BaMnPtO<sub>6</sub> [P312], (11-20)-oriented surface, 10.2 Å thick film by r2SCAN+rVV10 -> calculated energy band gap 0.27 eV
TaNb<sub>2</sub>Mo<sub>3</sub> [Amm2], (010)-oriented surface, 6.4 Å thick film by r2SCAN+SOC -> calculated energy band gap 0.00 eV
AcGaF<sub>6</sub> [R-3m], (11-20)-oriented surface, 10.7 Å thick film by hybrid DFT (HSE06) -> calculated energy band gap 8.37 eV
Ba3CaMg2 [P4/mmm], (101) surface, 8.2 Å film by HISS+SOC -> calculated energy band gap 0.00 eV
GaAl3InBP6 [Cm] by DFT (r2SCAN) -> calculated energy band gap 1.04 eV
MoCu [P4/mmm], (101)-oriented surface, 8.7 Å thick film by DFT (r2SCAN) -> calculated energy band gap 0.00 eV
Lu<sub>4</sub>AlGa<sub>3</sub>C<sub>4</sub> [Cm] by hybrid DFT (HSE06) -> calculated energy band gap 0.00 eV
PbHfO3 [Ima2] by DFT (r2SCAN) -> calculated energy band gap 2.21 eV; vs observed: PbHfO3 (perovskite, Pbam): band gap = 3.4 eV (optical measurement)
RhPd<sub>8</sub> [I4/mmm] by hybrid DFT (HSE06) -> calculated energy band gap 0.00 eV
La<sub>2</sub>Cu<sub>2</sub>O<sub>5</sub> [C2/m], (100)-oriented surface, 12.2 Å thick film by PBEsol+DMFT -> calculated energy band gap 0.00 eV
Pd4Al [P213], (001) surface, 6.6 Å film by HISS -> calculated energy band gap 0.00 eV
Ta<sub>3</sub>Mo<sub>13</sub> [Pm-3m] by HISS -> calculated energy band gap 0.00 eV